We ran DFT (r2SCAN) on cubic Ti2CrPt in Fm-3m, No. 225 (at the lattice parameters of Ti2MoPt) and found that its average band velocity magnitude at EF is 2.812 10⁵ m/s and its largest on-site spin moment is 0.000 μB. We ran DFT-PBE on orthorhombic CoAuAg2 in Pmm2, No. 25 (at the lattice parameters of IrAuAg2) (remark: doubtful) and found that its average band velocity magnitude at EF is 2.463 10⁵ m/s. We ran DFT-PBEsol on CsCl-type osmium monosilicide and found that its average band velocity magnitude at EF is 8.665 10⁵ m/s. We ran DFT-PBE on NaEuTl2 in P4/mmm (remark: doubtful) and found that its average band velocity magnitude at EF is 4.020 10⁵ m/s and its spin polarization P close to the Fermi level is 16.89 %. When cubic Au3Cd in Pm-3m, No. 221 (pressure: 12 GPa) is calculated with SCAN (remark: doubtful), the average band velocity magnitude at EF is 11.39 10⁵ m/s. When rhombohedral BePbSTe in R3m, No. 160 is calculated with vdW-DF-cx, the average band velocity magnitude at EF is 11.46 10⁵ m/s. We ran DFT-PBEsol on tetragonal tin antimonide in P4/mmm, No. 123 (under uniaxial strain of +0.75% in the [110] direction) (remark: doubtful) and found that its average band velocity magnitude at EF is 11.41 10⁵ m/s. When Ti2SiGe in P-6m2 is calculated with rev-vdW-DF2, the average band velocity magnitude at EF is 3.134 10⁵ m/s. We ran DFT-PBEsol on delafossite PtCoO2 (under uniaxial strain of -3% in the [11-20] direction) (remark: doubtful: two programs disagree under PBEsol) and found that its average band velocity magnitude at EF is 5.314 10⁵ m/s. When zinc-blende MnN in F-43m (-1% biaxial strain in the (110) plane) is calculated with DFT-PBEsol, the average band velocity magnitude at EF is 1.390 10⁵ m/s, the strain energy per atom is 0.852 meV/atom and the ⟨σ∥⟩ (tension positive) is -1.540 GPa. When omega-elemental tantalum in P6/mmm, No. 191 is calculated with DFT-PBE, the average band velocity magnitude at EF is 4.416 10⁵ m/s. When Pb2CGe in P3m1 is calculated with LDA+SOC (remark: doubtful), the average band velocity magnitude at EF is 3.697 10⁵ m/s. In experiments on unstrained MnTe (NiAs type, P63/mmc), the ordered moment is 5 μB (for Mn). When α-MnTe in P63/mmc (+0.8% biaxial strain in the (0001) plane) is calculated with WC, the average band velocity magnitude at EF is 2.670 10⁵ m/s and the largest on-site spin moment is 4.083 μB. We ran DFT (LDA) on trigonal Cu3In in P-3m1, No. 164 and found that its average band velocity magnitude at EF is 8.591 10⁵ m/s. When orthorhombic FeCoPdNi in Pmmm, No. 47 (biaxially strained by +1.5% in the (100) plane) is calculated with DFT (r2SCAN) (remark: doubtful), the average band velocity magnitude at EF is 5.111 10⁵ m/s. We ran WC on tetragonal Nb2CN in P4/mmm, No. 123 (under +2.25% shear between [110] and [001]) and found that its average band velocity magnitude at EF is 7.933 10⁵ m/s. When tetragonal NaGaSeTe in P4mm, No. 99 is calculated with DFT-PBEsol, the average band velocity magnitude at EF is 7.237 10⁵ m/s. When WMo3 in Cmmm (-3% uniaxial strain along [010]) is calculated with DFT-PBE (remark: doubtful), the average band velocity magnitude at EF is 7.237 10⁵ m/s. We ran SCAN on tetragonal indium monoarsenide in P4/mmm, No. 123 (at the lattice parameters of InSb) (remark: doubtful) and found that its average band velocity magnitude at EF is 10.79 10⁵ m/s. When cubic GdIn in Pm-3m, No. 221 is calculated with DFT (r2SCAN), the average band velocity magnitude at EF is 5.279 10⁵ m/s and the largest on-site spin moment is 6.937 μB. When tetragonal TaWN2 in P4/mmm, No. 123 is calculated with DFT-PBE (remark: doubtful), the average band velocity magnitude at EF is 6.897 10⁵ m/s. When ZnGeN2 in P-6m2 is calculated with DFT (LDA), the average band velocity magnitude at EF is 3.781 10⁵ m/s. We ran DFT-PBEsol on trigonal InBNSb in P3m1, No. 156 (remark: doubtful) and found that its average band velocity magnitude at EF is 4.076 10⁵ m/s. We ran DFT (LDA) on hexagonal NiCu in P-6m2, No. 187 and found that its average band velocity magnitude at EF is 3.217 10⁵ m/s and its largest on-site spin moment is 0.135 μB. When cubic NbAl2 in Fm-3m, No. 225 is calculated with DFT (r2SCAN) (remark: doubtful), the average band velocity magnitude at EF is 4.152 10⁵ m/s. When B2 ZrOs is calculated with DFT-PBEsol (remark: doubtful), the average band velocity magnitude at EF is 7.165 10⁵ m/s. As measured, MnS (α, Fm-3m) at ambient pressure has an ordered moment of 5 μB (for Mn, 4.2 K). When hexagonal manganese monosulfide in P63/mmc, No. 194 (pressure: 10 GPa) is calculated with DFT-PBE, the average band velocity magnitude at EF is 2.592 10⁵ m/s and the largest on-site spin moment is 2.781 μB. When TaSiCSn in Pmm2 (-1.5% uniaxial strain along [001], other dimensions held) is calculated with DFT-PBE (remark: doubtful), the average band velocity magnitude at EF is 3.040 10⁵ m/s. When cubic Pd2AgLi in Fm-3m, No. 225 is calculated with DFT-PBE, the average band velocity magnitude at EF is 3.638 10⁵ m/s. When trigonal europium digermanide in P-3m1, No. 164 is calculated with DFT-PBE, the average band velocity magnitude at EF is 2.975 10⁵ m/s and the largest on-site spin moment is 6.674 μB. When hexagonal mercury(II) telluride in P63/mmc, No. 194 is calculated with DFT-PBE, the average band velocity magnitude at EF is 2.533 10⁵ m/s and the total-energy difference E − E_P3221 is 84.34 meV/atom. In experiments on Ag3In (alloy, P63/mmc), the Young's modulus is 82.3 GPa (303 K, nanoindentation). When α′-Ag3In in Pm-3m, No. 221 is calculated with rVV10, the average band velocity magnitude at EF is 11.69 10⁵ m/s, the G_Hill is 19.44 GPa, the aggregate Young's modulus Y (VRH) is 53.85 GPa, the elastic tensor component C11 is 89.84 GPa, the elastic tensor component C12 is 72.37 GPa and the elastic tensor component C44 is 32.93 GPa.